First-principles data

According to r2SCAN+U, WLuO4 in I4_1/a has a calculated band gap of 1.63 eV.

According to r2SCAN+rVV10, CdAg2SiSe4 in I-42m has a calculated band gap of 0.78 eV.

At the r2SCAN+U level, Ba4MnRuO8 in Cmmm shows a calculated band gap of 0.68 eV.

According to r2SCAN+rVV10, Cs2Hg3I8·H2O in Cm has a calculated band gap of 1.99 eV.

At the DFT (r2SCAN) level, Bi10O24Se3 in C2 shows a calculated band gap of 3.14 eV.

According to r2SCAN+U, VAs2O7 in P2_1 has a calculated band gap of 1.44 eV.

At the r2SCAN+rVV10 level, CaBa2P2 in P2_1/c shows a calculated band gap of 1.76 eV.

At the DFT (r2SCAN) level, Zr3PrF15 in R3m (remark: 4f levels left out) shows a calculated band gap of 6.74 eV.

At the r2SCAN+rVV10 level, UO2F2 in R-3m shows a calculated band gap of 2.72 eV.

At the DFT (r2SCAN) level, NiNbAs in Pnma shows a calculated band gap of 0.00 eV.

According to DFT (r2SCAN), NaGe2N3 in Cmc2_1 has a calculated band gap of 3.08 eV.

At the DFT (r2SCAN) level, ReCaBa2O6 in P-1 shows a calculated band gap of 0.09 eV.

According to r2SCAN+rVV10, SrAs3 in C2/m has a calculated band gap of 0.00 eV.

Experiment gives Al2GaN3 (alloy, P63mc) a band gap of 4.87 eV (film, optical transmittance and reflectance). At the DFT (r2SCAN) level, Al2GaN3 in Cm shows a calculated band gap of 3.88 eV.

According to r2SCAN+rVV10, HfP2S6 in Fdd2 has a calculated band gap of 2.58 eV.

At the r2SCAN+rVV10 level, ScInSe2 in R-3m shows a calculated band gap of 0.24 eV.

At the DFT (r2SCAN) level, Pd4Ca3Ge4 in Immm shows a calculated band gap of 0.00 eV.

At the r2SCAN+rVV10 level, CdCN3H6Br3 in C2/c shows a calculated band gap of 3.80 eV.

According to DFT (r2SCAN), Cu2HgGeSeS3 in Cm has a calculated band gap of 0.23 eV.

Measurements on AuTa3 (Pm-3n) find a band gap of 0 eV (A15, a metal, no gap). According to DFT (r2SCAN), A15 AuTa3 has a calculated band gap of 0.00 eV.

At the DFT (r2SCAN) level, Th2AlH4 in I4/mcm shows a calculated band gap of 0.00 eV.

At the DFT (r2SCAN) level, CuSrBaO3 in C2/m shows a calculated band gap of 1.09 eV.

When CdCa2P2 (Cmc21) is measured, the optical gap is 1.98 eV (at an unstated temperature, by optical measurements). At the DFT (r2SCAN) level, CdCa2P2 in Cmc2_1 shows a calculated band gap of 1.63 eV.

According to DFT (r2SCAN), Re2ZnSr4O12 in R-3m has a calculated band gap of 2.32 eV.